DFT results

When Zn₅CuNb₂ in P4/mmm, No. 123 is calculated with linear response in r2SCAN, the electron-phonon coupling constant λ is 0.35.
We ran linear response in PBEsol on Th₂CN in R3̄m, No. 166 and found that its electron-phonon coupling constant λ is 0.50.
When PdTe₂ in Pa3̄, No. 205 is calculated with linear response in r2SCAN, the electron-phonon coupling constant λ is 0.83. In the lab, PdTe2 (P-3m1) shows an electron–phonon coupling constant of 0.59 (polycrystal, by McMillan's formula, McMillan formula with mu* = 0.13).
When ThNd₉ in P4/m, No. 83 is calculated with linear response in r2SCAN, the electron-phonon coupling constant λ is 1.07.
We ran linear response in r2SCAN on Ga₂Sr₃Ge₄ in P31m, No. 157 and found that its electron-phonon coupling constant λ is 0.76.
We ran linear response in r2SCAN on NbTi₄C₃N₂ in I4/mmm, No. 139 and found that its electron-phonon coupling constant λ is 0.66.
We ran linear response in r2SCAN on Nb2MoSe in P4/nmm (spin-orbit: if heavy) and found that its electron-phonon coupling constant λ is 0.84.
We ran linear response in r2SCAN on Tc₇C in R3̄, No. 148 (spin-orbit: if heavy) and found that its electron-phonon coupling constant λ is 1.51.
We ran linear response in PBEsol on Nb₂TaHf in Fm3̄m, No. 225 and found that its electron-phonon coupling constant λ is 2.20.
We ran linear response in PBEsol on YTe₃ in Cmcm, No. 63 and found that its electron-phonon coupling constant λ is 0.36.
We ran linear response in PBEsol on AgCu₂Pd₄H₃ in I4mm, No. 107 and found that its electron-phonon coupling constant λ is 0.27.
We ran linear response in r2SCAN on Be₄Cu in P2₁/m, No. 11 and found that its electron-phonon coupling constant λ is 0.44.